{"compound": "TiTaO4", "space_group": "I41md", "system": "(110) surface, 7.1 Å film", "method": "PW91", "work function Φ [eV]": 4.3}
{"compound": "hexagonal niobium dioxide (NbO2)", "space_group": "P63/mmc, hexagonal", "system": "sheet, 1L nanosheet", "method": "DFT (LDA)", "work function Φ [eV]": 7.4}
{"compound": "hexagonal RuIr", "space_group": "P-6m2, hexagonal", "system": "(11-20) facet, slab thickness = 6.8 Å", "method": "DFT-PBEsol", "work function Φ [eV]": 4.7}
{"compound": "PtCoO2", "space_group": "R-3m", "system": "(11-20) surface, 7.0 Å film", "method": "r2SCAN+rVV10", "work function Φ [eV]": 4.6}
{"compound": "niobium diselenide (NbSe2)", "system": "As replacing Se in a sheet, in-plane strain εxx = εyy = -0.75%, 12.5% As", "method": "DFT-PBEsol", "remark": "doubtful", "work function Φ [eV]": 5.5}
{"compound": "hexagonal PtAu", "space_group": "P-6m2, hexagonal", "system": "(11-20) facet, slab thickness = 8.3 Å", "method": "DFT-r2SCAN", "work function Φ [eV]": 5.2}
{"compound": "Ni2B", "space_group": "I4/mcm", "system": "(101) surface, 8.1 Å film", "method": "DFT-PBE", "work function Φ [eV]": 4.8}
{"compound": "gamma′-NbCo3", "system": "(111) facet, slab thickness = 12.4 Å", "method": "DFT-PBE", "work function Φ [eV]": 4.9}
{"compound": "TiAl2", "space_group": "Cmmm", "system": "(010) surface, 12.1 Å film", "method": "DFT-PBEsol", "work function Φ [eV]": 4.3}
{"compound": "NaCl-type hafnium carbide", "system": "(001) facet, slab thickness = 6.9 Å", "method": "DFT-PBEsol", "work function Φ [eV]": 3.9, "experimental value": "HfC (Fm-3m): work function = 4.63 eV"}
{"compound": "copper (Cu)", "system": "(111) film, ca. 8 Å thick, outermost copper exchanged for palladium", "method": "DFT-PBE", "remark": "doubtful", "work function Φ [eV]": 5.1}
{"compound": "Pt3Al", "space_group": "I4/mcm", "system": "(101) surface, 8.9 Å film", "method": "DFT-PBEsol", "work function Φ [eV]": 5.3}
{"compound": "rhombohedral TaW3", "space_group": "R-3m, rhombohedral", "system": "(0001) facet, slab thickness = 5.6 Å", "method": "DFT-PBE", "work function Φ [eV]": 4.0}
{"compound": "HfAl", "system": "(11-20) film, about 8 Å thick", "method": "DFT-PBEsol", "work function Φ [eV]": 3.3}
{"compound": "tetragonal LaNi2As2", "space_group": "P4/nmm, tetragonal", "system": "(100) facet, slab thickness = 6.4 Å", "method": "DFT-PBE", "work function Φ [eV]": 3.9}
{"compound": "Y2Al3As2", "system": "(001) film, thickness t ≈ 14 Å (ordered-cell indices), Bi substitution at the outermost As sites", "method": "PW91", "work function Φ [eV]": 3.8}
{"compound": "ordered Ba0.8Sr0.2", "system": "(100) film, thickness ≈ 11 Å, indexed as {210} in the underlying cubic cell", "method": "revPBE", "work function Φ [eV]": 0.6}
{"compound": "monoclinic ordered WSe0.25Te1.75", "space_group": "Pm, monoclinic", "system": "sheet, 2 ML", "method": "PBE+D3(BJ)", "work function Φ [eV]": 4.3}
{"compound": "monoclinic Fe4Co", "space_group": "C2/m, monoclinic", "system": "(100) facet, slab thickness = 3.5 Å", "method": "DFT-PBEsol", "remark": "doubtful", "work function Φ [eV]": 4.7}
{"compound": "fcc lithium", "system": "(001) facet, slab thickness = 19.4 Å", "method": "DFT-PBEsol", "work function Φ [eV]": 3.1, "experimental value": "Li (phase not stated): work function = 2.9 eV (polycrystal, flagged as not well substantiated, field emission)"}
{"compound": "orthorhombic Ti2CSi", "space_group": "Pmc21, orthorhombic", "system": "(010) facet, slab thickness = 14.1 Å", "method": "DFT-r2SCAN", "work function Φ [eV]": 4.3}
{"compound": "RuNi", "system": "(101) film, ≈8-Å-thick layer, film plane {111} in the underlying cubic frame, outermost Ni exchanged for Cu", "method": "DFT (LDA)", "work function Φ [eV]": 5.4}
{"compound": "tungsten disilicide (WSi2)", "system": "(001) film, ca. 12 Å thick, outermost silicon exchanged for arsenic", "method": "DFT-PBE", "work function Φ [eV]": 4.9}
{"compound": "fct iron platinum", "system": "(101) facet, slab thickness = 10.9 Å", "method": "DFT-PBE", "work function Φ [eV]": 5.1}
{"compound": "tetragonal RhNiAs", "space_group": "P4/nmm, tetragonal", "system": "(100) facet, slab thickness = 8.9 Å", "method": "DFT-PBEsol", "work function Φ [eV]": 5.0}
{"compound": "monoclinic RuNiSi2", "space_group": "P21, monoclinic", "system": "(100) facet, slab thickness = 13.7 Å", "method": "optB88-vdW", "work function Φ [eV]": 4.4}
{"compound": "Sn2STe", "space_group": "R-3m", "system": "(11-20) surface, 6.4 Å film", "method": "DFT-HSE06", "remark": "doubtful: the step to a band edge, which was taken from another method's bands, may not hold here", "work function Φ [eV]": 4.4}
{"compound": "cubic AgCd", "space_group": "Pm-3m, cubic", "system": "(110) facet, slab thickness = 11.7 Å", "method": "DFT-PBEsol", "work function Φ [eV]": 4.5}
{"compound": "WGeSi", "system": "(110) film, thickness ≈ 14 Å", "method": "DFT-r2SCAN", "work function Φ [eV]": 4.3}
{"compound": "nickel monoaluminide (NiAl)", "system": "(001) film, thickness t ≈ 10 Å (ordered-cell indices), Ge substitution at the outermost Al sites", "method": "DFT-PBE", "work function Φ [eV]": 4.5}
{"compound": "orthorhombic RuNi3", "space_group": "Pmmn, orthorhombic", "system": "(100) facet, slab thickness = 4.1 Å", "method": "optB88-vdW", "work function Φ [eV]": 5.2}
{"compound": "ullmannite-type PdSbTe", "system": "(001) facet, slab thickness = 13.3 Å", "method": "DFT-r2SCAN", "work function Φ [eV]": 4.7}